Calculated properties

At the DFT-r2SCAN level, 1T-ZrTe2 (P-3m1) shows a DOS near EF (about ±0.4 eV) of 0.234 states/eV per atom.

According to PET-OMat-S (machine-learned potential), TaPd3 (Pmmn) (remark: without LO-TO splitting) has a maximum zone-center phonon frequency (no LO-TO splitting) of 219 cm-1.

At the SevenNet-l3i5 (machine-learned potential) level, neutral antisite As on the Ga sublattice in InGaAl4As6 (P3m1, No. 156) (48-site supercell, all Δμ = 0 relative to the elemental phases) shows an E_f of 1.05 eV.

At the PET-OMat-S (machine-learned potential) level, Mn6Fe3Co2Ge (Cmmm, No. 65) shows a V/N of 11.7 Å^3/atom.

According to DFT-PBEsol, a (11-20) film of Li2TlAsI6 (about 11 Å thick (on the ordered crystal's own axes), with Br for the outermost I) (remark: doubtful: a label or description may not fit the structure that was computed) has a computed smallest valence-to-conduction band gap at the same k-point of 1.762 eV.

At the DFT-HSE06 level, Hf4Ir3Cu (I4/mmm, No. 139) shows a DOS near EF (about ±0.4 eV) of 0.414 states/eV per atom.

At the SCAN level, InAlAsSb(11-20) surface (P3m1, No. 156) (10.8 Å thick film) shows a computed band gap of 1.04 eV.

At the HISS+SOC level, Ni2CuTe6 (C2/m) shows a computed band gap of 0.00 eV.

According to DFT-PBEsol, Rb2ScSbTe4 (P2/m, No. 10) has a bulk modulus of 31 GPa.

According to DFT-PBEsol, neutral antisite Ga on the Al sublattice (site 1 of 2) in In3GaAl2As6 (Cm, No. 8) (36-atom supercell) has a computed largest spacing between adjacent energy levels near the Fermi level of 0.252 eV and a computed energy gap between occupied and unoccupied states of 0.252 eV.

According to DFT-r2SCAN, the (10-10) surface of ScPdGa (P-62m) (18.9 Å film) has a surface formation energy of 1.70 J m-2.

According to rVV10, neutral antisite Sb on the Te sublattice in Sb4Te2S (R-3m, No. 166) (28-atom supercell) has a computed energy gap between occupied and unoccupied states of 0.000 eV.

According to DFT-r2SCAN, TiRhZn(11-20) surface (P-3m1, No. 164) (8.7 Å thick film) has a WF of 4.24 eV.

According to HSEsol, Ge2Si3(110) surface (C2/c, No. 15) (14.0 Å layer with hydrogen surface passivation) has an electron affinity (EA) of 3.47 eV.

At the OFR2 level, Al substituting for Si in LaV2Si2C (P4/mmm) (1 in 8) (remark: doubtful: it includes the strain energy of another functional's geometry) shows a substitution energy of 0.70 eV.

According to optB88-vdW, a sheet of Mg2SeI2 (R-3m) (3 layers) has an ionisation energy of 6.22 eV.

According to DFT-PBEsol, Ti incorporated on the Y sublattice in YCoSi (P4/nmm, No. 129) (site fraction 1/8) has a DOS near EF (about ±0.4 eV) of 0.799 states/eV per atom.

According to PBEsol+D3(BJ), Te incorporated on the As sublattice in In4PAsSb2 (Amm2, No. 38) (site fraction 1/4) (remark: doubtful: it includes the strain energy of another functional's geometry) has a substitution energy of 0.22 eV.

At the HSEsol level, Ge incorporated on the Si sublattice in TiNb2Si2 (P4/mbm, No. 127) (site fraction 1/12) shows a DOS near EF (about ±0.4 eV) of 0.237 states/eV per atom.

At the DFT-PBEsol level, YbAl2Ge2 (P-3m1, No. 164) shows a V/N of 20.3 Å^3/atom. When it is measured, the volume is 21.38 Å³/atom (293 K, diffraction).

According to SG4, a neutral vacancy on the vanadium sublattice in Zr2Ti2VN5 (R-3m, No. 166) (40-atom supercell) has a DOS near EF (about ±0.4 eV) of 0.432 states/eV per atom.

According to mBEEF, ZrV2Ru3(110) surface (P4/mmm, No. 123) (8.4 Å thick film) has a DOS near EF (about ±0.2 eV) of 1.022 states/eV per atom.

According to DFT-r2SCAN, Ti2ZnSn (I4/mmm, No. 139) has a length of lattice vector a of 4.052 angstrom and a c-axis lattice parameter of 8.290 angstrom.

At the DFT-PBEsol level, beta-BaV2P4O14 shows a length of lattice vector a of 6.155 angstrom, a cell parameter along the b axis of 6.269 angstrom and a c-axis lattice parameter of 7.892 angstrom. Measurements on it find a = 6.269, b = 7.864, c = 6.159 Å (on the paper's own axes).

At the DFT-HSE06 level, Si incorporated on the Ga sublattice in Ti6Ga2N (P4/mmm, No. 123) (site fraction 1/8) shows a substitution energy of -0.62 eV.

At the DFT-HSE06 level, fergusonite gadolinium tantalate(110) surface (C2/c, No. 15) (9.6 Å thick film) shows a magnetization M of 1.17 μB per atom.

According to DFT-HSE06, Ga2GeS(110) surface (I-42d, No. 122) (7.9 Å thick film) has an ionisation energy of 5.27 eV.

According to DFT-r2SCAN, a neutral vacancy on the Zr sublattice (next to 4 C and 2 N) in ZrNbCN (Pmm2, No. 25) (32-site supercell, all Δμ = 0 relative to the elemental phases) has an E_f of 5.07 eV.

According to DFT-r2SCAN, the (100) surface of Ta2Mo9 (P-1) (15.5 Å film) has a surface formation energy of 3.46 J m-2.

At the DFT-r2SCAN level, a neutral vacancy on the W sublattice in VW (Pm-3m, No. 221) (32-atom supercell) shows an average outward relaxation of the first-neighbor shell around the defect of -0.056 angstrom and a largest host-atom relaxation distance of 0.056 angstrom.

According to PET-OMat-S+D3(BJ) (machine-learned potential), Pt4Ag2Se5S (Cm) has a formation energy from the elements of -0.29 eV/atom.

At the WC level, RuCo6 (R-3m, No. 166) shows a DOS near EF (about ±0.4 eV) of 1.281 states/eV per atom, a spin polarisation in the vicinity of the Fermi level of -40.48 % and a largest atomic spin magnetic moment of 1.687 Bohr magnetons.